Computed values

PBE+D3 predicts that LiCu<sub>3</sub>TiS<sub>4</sub> (P-43m, No. 215) has a mean atomic volume of 18 Å^3/atom.
revPBE gives FeTe<sub>2</sub>O<sub>5</sub>Br (P2<sub>1</sub>/c, No. 14) (remark: it relaxed far from the starting structure) a mean atomic volume of 24 Å^3/atom. As measured, FeTe2O5Br (P21/c) has a volume of 16.67 Å³/atom (291 K, diffraction).
DFT-r2SCAN gives AlVTe<sub>2</sub>O<sub>8</sub> (P2<sub>1</sub>/c, No. 14) a mean atomic volume of 13 Å^3/atom. When AlVTe2O8 (P21/c) is measured, the volume is 13.05 Å³/atom (298 K, diffraction).
vdW-DF-cx predicts that Ba2GaSe4 (P21/c) has a mean atomic volume of 30 Å^3/atom.
r2SCAN0 gives RuB2-type OsB<sub>2</sub> a mean atomic volume of 9 Å^3/atom. Measurements on OsB2 (Pmmn) find a volume of 9.18 Å³/atom (diffraction).
r2SCANh predicts that GdRh<sub>2</sub>Si<sub>2</sub> (I4/mmm, No. 139) has a mean atomic volume of 16 Å^3/atom.
revPBE predicts that 1T-TiS<sub>2</sub> (remark: it relaxed far from the starting structure) has a mean atomic volume of 29 Å^3/atom. When it is measured, the volume is 18.96 Å³/atom (diffraction).
DFT-PBE predicts that Ag<sub>7</sub>PbP<sub>3</sub>S<sub>12</sub> (P2<sub>1</sub>/c, No. 14) (remark: it relaxed far from the starting structure) has a mean atomic volume of 23 Å^3/atom. In experiments on Ag7PbP3S12 (P21/c), the volume is 21.37 Å³/atom (293 K, diffraction).